[DFT-PBE] rhombohedral Al1 O3 Y1 (space group No. 155) (remark: doubtful): directionally averaged hole effective mass (harmonic mean) = 1.718 m_0
[WC+SOC] cubic In1 S1 (space group No. 225), at 1 GPa: computed E_gap = 0.00 eV; vs experiment: In1 S1 (orthorhombic, Pnnm) at ambient pressure: band gap = 1.9 eV
[DFT-PBE] Na4SbTaAs4 (space group I222): mass density = 3.958 g/cm³, average nearest-neighbour interatomic distance = 2.715 Å, unit-cell parameter a = 6.780 Å, unit cell dimension b = 7.141 Å, c-axis length = 12.03 Å, average Ta-site bond length (4 nearest neighbors) = 2.482 Å
[optB88-vdW] cubic BaTiO₃, -1.5% biaxial strain in the (001) plane: directionally averaged hole effective mass (harmonic mean) = 1.142 m_0, energy difference ΔE with respect to the unstrained lattice = 6.455 meV atom⁻¹, avg. in-plane stress (+ = tension) = -5.253 GPa
[MACE-MPA-0 (machine-learned potential)] rhombohedral Al1 In1 Sb2 (space group No. 160), +0.75% biaxial strain in the (0001) plane (remark: without LO-TO splitting): highest optical phonon frequency at Γ = 287 cm⁻¹
[vdW-DF2] monoclinic Ge1 Pd1 Pt3 Si3 (space group No. 6), +3% biaxial strain in the (100) plane: DOS near EF (about ±0.2 eV) = 0.367 states/eV per atom, avg. in-plane stress (+ = tension) = 3.775 GPa
[GFN1-xTB (tight binding)] trigonal S3 Se1 Ti1 W1 (space group No. 156): volume per atom = 17.3 A^3/atom
[DFT-PBEsol] GeSi5 (space group I-4m2): wavenumber of the lowest-lying optical phonon at the Brillouin zone centre (negative if imaginary) = 106.4 cm⁻¹
[DFT (LDA)] B1 N1, 2D form, -2.4% uniaxial strain along a shortest lattice vector: ionisation energy = 6.04 eV
[DFT-r2SCAN] rhombohedral GaLaO₃, +2.4% biaxial strain in the (0001) plane: volume per atom = 12.2 A^3/atom; vs experiment: unstrained GaLaO3 (R-3c): volume = 11.91 Å³/atom (diffraction)
[DFT-PBE] C54 RuAl₂: shear modulus (VRH average) = 103.4 GPa, Young's modulus (Voigt–Reuss–Hill average) = 257.5 GPa, Poisson's ratio (Voigt–Reuss–Hill average) = 0.245, longitudinal sound velocity vl (polycrystalline) = 7.077 km s⁻¹, vt (polycrystal) = 4.114 km s⁻¹, Debye temperature derived from elastic moduli = 563.3 K; vs experiment: Debye temperature = 520 K (orthorhombic TiSi2 type, ceramic, from elastic constants, ultrasonic pulse echo)
[DFT-PBE] monoclinic In3 N8 V3 (space group No. 6), +1.2% biaxial strain in the (001) plane: unit-cell parameter a = 8.240 Å, unit cell dimension b = 3.379 Å, c-axis length = 8.381 Å, mass density = 4.785 g/cm³, average nearest-neighbour interatomic distance = 1.885 Å, shortest center-to-vertex distance in the N coordination polyhedron = 1.711 Å
[DFT-PBE] orthorhombic O6 Si2 Ti1 (space group No. 21) (remark: doubtful: it includes the strain energy of another functional's geometry): E_f = -2.88 eV/atom
[PET-OMAD-S (machine-learned potential)] rhombohedral C8 Nb3 Ta5 (space group No. 160), +1.5% uniaxial strain along [0001]: volume per atom = 11.0 A^3/atom
[DFT-PBE] zinc-blende GaAs (space group F-43m) (remark: without LO-TO splitting): highest optical phonon frequency at Γ = 252 cm⁻¹; vs experiment: highest zone-centre phonon = 269 cm⁻¹ (far-infrared ellipsometry)
[DFT-r2SCAN] Mo1 O8 V2, 2D form, +0.5% uniaxial strain along a shortest lattice vector (remark: doubtful): ionisation energy = 8.72 eV